Simulation summary

r²SCAN gives SrPd2Ge2 (space group I4/mmm) a formation energy of -0.73 eV per atom. In the lab, GaN (P63mc) shows a formation enthalpy of -130 kJ/mol (a quantity whose measured values have been debated). r²SCAN predicts that gallium nitride has a formation energy of -0.65 eV per atom. r²SCAN predicts that KNa(OH)2 (space group P21/m) has a formation energy of -1.41 eV per atom. r²SCAN gives Ba₄N₂HBr (space group R3̄m, rhombohedral) a formation energy of -1.06 eV per atom.